DFT results

NaCrTe2 (space group P-3m1) / DFT (PBE) / largest atomic moment 3.05 μB / magnetisation 0.33 T / lead of parallel spins over the best other order 0.0 meV per magnetic atom [experiment: saturation moment per atom = 0.65 μB (single crystal, in a saturating field, 2 K, SQUID magnetometry)]
CoVO3 (space group Pnma) / r2SCAN+rVV10 / volume 10.1 Å³ per atom
BaBe(BF4)F3 (space group P21) / DFT (PBE) / calculated least direct gap 7.59 eV
Na2Nb4O11 (space group P1) / a learned potential, on a structure that the potential relaxed and DFT didn't / volume by a learned potential, on a structure that it relaxed and DFT didn't 12.05 Å³ per atom / formation energy by a learned potential, on a structure that it relaxed and DFT didn't -2.768 eV per atom / energy above rivals by a learned potential, on a structure that it relaxed and DFT didn't 22 meV per atom [experiment: Na2Nb4O11 (C2/c): volume = 12.01 Å³/atom (diffraction)]
manganous oxide (MnO) (space group P63/mmc) / r2SCAN meta-GGA / density 5.47 g/cm³ / energy above competing phases 50 meV/atom / cohesive energy 4.89 eV/atom [experiment: MnO (Fm-3m): density = 5.43 g/cm³ (293 K), cohesive energy = 219 kcal/mol (six-coordinate structure)]
Li3NiO4 (space group P41212) / r2SCAN+U / formation energy -1.48 eV per atom
Ba2LuTaO6 (space group Fm-3m), compare: mixture / DFT-LDA / volume in LDA 14.13 Å³ per atom / formation energy in LDA -3.548 eV per atom
(SBrF2)(BF4) (space group Pnma) / r2SCAN+D4 / formation energy -2.08 eV per atom
elemental silicon (Si) (space group Ibam) / DFT (PBE) / volume 18.3 Å³ per atom [experiment: Si (Fd-3m): volume = 20.02 Å³/atom (298 K, diffraction)]
Rb2CdTcBr6 (space group Fm-3m) / r2SCAN meta-GGA / largest atomic moment 3.72 μB / magnetisation 0.00 T / lead of parallel spins over the best other order -89 meV per magnetic atom
T′-La-438 / r2SCAN+U / density 6.87 g/cm³ / energy above competing phases 122 meV/atom
Sr2GaAsO6 (space group R-3) / r2SCAN meta-GGA / formation energy -2.37 eV per atom
CrMoBr6 (space group P42/m) / r2SCAN+U+rVV10 / density 4.39 g/cm³ / energy above competing phases 49 meV/atom
LiEuO2 (space group Pnma) / r2SCAN meta-GGA / density 6.04 g/cm³ / energy above competing phases 15 meV/atom / cohesive energy 5.05 eV/atom
PtBrCl (space group R-3m) / r2SCAN+rVV10 / formation energy -0.42 eV per atom
Na2AuP (space group Cmcm) / r2SCAN meta-GGA / density 5.33 g/cm³ / energy above competing phases -92 meV/atom / cohesive energy 2.81 eV/atom